Computed values

* Sr₄Pt₂AuZn in #187: r²SCAN formation energy -0.7 eV per atom
* Sr₂LiCuP₂ in #25, 1:1 superlattice: r²SCAN formation energy -1.0 eV per atom
* Ru₂SiGe in #166, 4:4 superlattice: PET-MAD-S 1.6 (machine-learned potential) volume 13 Å³ per atom
* Y₂SnGe in #38, 1:1 superlattice: r²SCAN formation energy -0.9 eV per atom
* Co₂Cu₃Pd₃ in #59, 2:2 superlattice: HSE calculated band gap 0.0 eV
* MnFePtNi₃ in #47, 1:1 superlattice: GGA-PBEsol formation energy 0.0 eV per atom
* Hg₃ZnSeSTe₂ in #156, 1:1 superlattice: Stillinger-Weber (force field) shear modulus (Hill average) 18.15 GPa, Young's modulus (Hill average) 48.75 GPa, elastic constant C11 73.17 GPa, elastic constant C12 39.78 GPa, elastic constant C13 38.64 GPa, elastic constant C33 87.14 GPa
* CrRh3Zn2 in P4/mmm: r²SCAN calculated band gap 0.0 eV
* CoNiSn in #63: GGA-PBEsol volume 13 Å³ per atom [measured: CoNiSn (P63/mmc): volume 12.76 Å³/atom (diffraction)]
* AlGaTeSSe in Cc, 1 + 1 superlattice: PET-OMAD-S (machine-learned potential) elastic Debye temperature 206.3 K
* KInAs in #12: MS0 (remark: doubtful) mean electron effective mass 0.19 electron masses
* Ta₅Nb₅Mn₂ in #51, 2:2 superlattice: SevenNet-l3i5 (machine-learned potential) formation energy 0.0 eV per atom